Calculated properties

1. BaAl2B2O7 (R32): DFT-HSE06 calculated band-gap energy 6.39 eV [lab value: optical gap 6.19 eV]
2. ringwoodite (Mg2SiO4), tellurium replacing magnesium, 1 out of 8: DFT-HSE06 calculated largest energy gap near the Fermi level 3.911 eV, calculated HOMO-LUMO energy gap ΔEHL 3.911 eV [lab value: undoped Mg2SiO4 (forsterite, Pnma): optical gap 7.5 eV (single crystal, onset of absorption, possibly excitonic, band gap may be higher, optical transmission)]
3. TiCr2Te2S4 (Cm): HISS magnetic moment per atom 0.55 μ_B/atom
4. TaNbCo6 (P4/mmm): DFT-r2SCAN atomic volume 11.7 Å3/atom
5. C15 TaV2 (Fd-3m): DFT-r2SCAN length of lattice vector a 7.107 Å [lab value: a = 7.16 Å (diffraction)]
6. LaAuS2 (Pbcm), arsenic replacing sulfur (5-fold site), 1 out of 16: DFT-r2SCAN substitution energy 2.58 eV
7. TiTaSb (I4/mmm), neutral tantalum-on-titanium antisite, calculated in a cell of 30 atoms: DFT-r2SCAN mean outward NN displacement Δr around the defect 0.016 Å, maximum host-atom displacement 0.037 Å
8. Hf2CBi(11-20) surface (P6_3/mmc), thickness t = 6.8 Å: AM05 (remark: doubtful) mean density of states in a window of roughly ±0.2 eV centred on EF 0.573 states/eV per atom